First-principles data

crystal  symmetry  system  method  remark  result  lab value
Mn2SiO4  Pnma  -  r²SCAN  -  max. atomic moment 4.21 Bohr magnetons; saturation magnetization 0.00 T; energy by which FM order is favored over the best competing order -38 meV per magnetic atom  ordered moment 4.33 μB (tephroite, single crystal, for Mn, 20 K, M2 site, antiferromagnetic component, in applied magnetic field, polarized neutron diffraction)
MgPdSn  F-43m  -  r²SCAN  -  V/N 20.8 Å³ per atom  -
La5Ga2Sb2  Cmce  -  r²SCAN  -  V/N 31.9 Å³ per atom  -
ZnMg₂BN₃(101̄0) surface  P6₃/mmc, hexagonal  -  r²SCAN  -  surface energy 1.09 J/m^2  -
In₂ZnAg₂S₅  Cm, monoclinic  hydrogen in an interstitial position  r2SCAN, against HSE06's band edges  -  defect formation energy of interstitial hydrogen in the +1 charge state for E_F at the top of the valence band 0.30 eV  -
ordered Mg₀.₅Cd₀.₅Se₀.₅S₀.₅(101̄0) surface  P3m1, trigonal  -  r2SCAN+rVV10  -  surface energy 0.54 J/m^2  -
Cd₂HgO₃  Immm, orthorhombic  -  r²SCAN  -  mass density 9.72 g/cm^3; E_compound − E_competing phases 76 meV atom⁻¹; atomization energy per atom 2.77 eV per atom; Fermi-level density of states 0.10 per eV per atom  -
Pt₂Nd₂O₇  Fd3̄m, cubic  -  HSE  4f levels left out  theoretical E_g 2.69 eV  -
Ge5Te4Se  I4/mmm  -  r2SCAN+rVV10  -  V/N 25.4 Å³ per atom  -
CaTa₂O₆ (calcium metatantalate)  Pm3̄, cubic  -  HSE  -  V/N 13.1 Å³ per atom  CaTa2O6 (Pnma): volume 12.41 Å³/atom (diffraction)
RhGdTe  F4̄3m, cubic  -  HSE  -  theoretical E_g 0.79 eV  -
ordered Mg₀.₀₆₂₅Zn₀.₉₃₇₅VO₃  P1, triclinic  -  r2SCAN+U  -  mass density 4.98 g/cm^3; E_compound − E_competing phases 29 meV atom⁻¹  -
AcAs  Fm-3m  -  r2SCAN+rVV10  -  V/N 33.0 Å³ per atom  -
SnGa₄Sb₂Te  I4̄2m, tetragonal  -  r²SCAN  -  E_form -0.21 eV per atom  -
β-molybdenum diboride  R3̄m, rhombohedral  -  r2SCAN+rVV10  -  shear modulus μ 240 GPa; Young's modulus 574 GPa  MoB2 (phase not stated): Young's modulus 569 GPa
NbZr₅C₅  C2/m, monoclinic  -  GGA-PBEsol  -  E_form -0.82 eV per atom  -
ordered Hf₀.₀₆₂₅Zr₀.₉₃₇₅O₂  P1, triclinic  -  r²SCAN  -  V/N 11.8 Å³ per atom  -
OsTa₁₁Si₂₄  C2, monoclinic  -  r²SCAN  -  bulk elastic modulus 199 GPa  -
Hg3ZnS4  I-42m  -  r2SCAN+rVV10  -  E_b (hydrogenic donor) 1.9 meV; a_B* of a hydrogen-like donor 194.8 Å; static permittivity ε_s in the screened Coulomb potential of a point charge 19.0  -
CaF2-type nickel disilicide(111) surface  -  -  RPBE  on (111), O next to Si, H to Ni  activation barrier E_a for dissociating gaseous H₂O on the surface, calculated with the RPBE functional 0.60 eV; DFT-RPBE transition state energy for dissociative chemisorption of H₂O 0.598 eV  -
LaAg₄In₃Se₈O₃₂  C2/m, monoclinic  -  r²SCAN  -  mass density 4.73 g/cm^3; E_compound − E_competing phases 20 meV atom⁻¹; atomization energy per atom 3.78 eV per atom  -
Mg₂Te₃O₈(111) surface  C2/c, monoclinic  -  r²SCAN  -  surface energy 0.48 J/m^2  -
PbK₂Te₂  Cmc2₁, orthorhombic  -  r2SCAN+rVV10  -  bulk elastic modulus 15 GPa  -
AlCdSbTe  R3m, rhombohedral  -  HSE  -  hole Fermi surface complexity factor (HSE06) 1.0; smallest principal hole effective mass (HSE06) 0.26 m₀; HSE06 hole effective mass along the heaviest direction 1.00 m₀; minimum vertical separation between the two highest valence bands near the VBM (HSE06) 0.09 eV; assured N_v*K* for holes (HSE06) 1.0; assured hole density-of-states effective mass (HSE06) 0.35 m₀  -
ordered ZnSe₀.₇₅S₀.₂₅  R3m, rhombohedral  -  QSGW with the vertex  -  E_g (QSGW with vertex corrections) 3.05 eV; lowest direct QP bandgap (QSGW incl. vertex correction) 3.05 eV  -
A-site-ordered perovskite Mn₄Cu₃TmO₁₂  -  -  r²SCAN  -  E_form -1.93 eV per atom  -
hcp Fe  P63/mmc  compare: elements  RPBE  -  volume calculated with the RPBE functional 12.45 Å³ per atom; energy of formation E_f at the RPBE level 0.173 eV per atom; maximum atomic moment m_max at the RPBE level 2.65 Bohr magnetons  Fe (Im-3m): volume 11.77 Å³/atom (300 K, diffraction)
Mn3(BO3)2  Pnnm  (011) surface  r2SCAN+U  -  ΔE_ads(H₂O) at a metal/metalloid cation site -0.79 eV; ΔE_ads(NH₃) at a metal/metalloid cation site -0.79 eV; cation-site adsorption energy of H₂O relative to that of NH₃ 0.00 eV  -
strontium vanadate fluorapatite (Sr₅V₃O₁₂F)  -  -  r2SCAN+rVV10  -  bulk elastic modulus 80 GPa  -
CoScSi(001) surface  P4/nmm, tetragonal  -  r²SCAN  -  surface energy 0.96 J/m^2  -
beta-iron tetraphosphide  -  -  first-order quasi-harmonic phonons in HSE06 (with r2SCAN's k-mesh correction)  -  mean atomic volume at 300 K from the HSE06 hybrid functional with lattice vibrations included 14.48 Å³ per atom; HSE06 share of the thermal expansion from γ > 0 modes offset by γ < 0 modes at 300 K 0.00 %  volume 14.55 Å³/atom (diffraction)
TlGaSe₂ (thallium gallium diselenide)  I4/mcm, tetragonal  -  G0W0 with spin-orbit coupling  -  theoretical E_g 1.35 eV  TlGaSe2 (C2/c): band gap 1.93 eV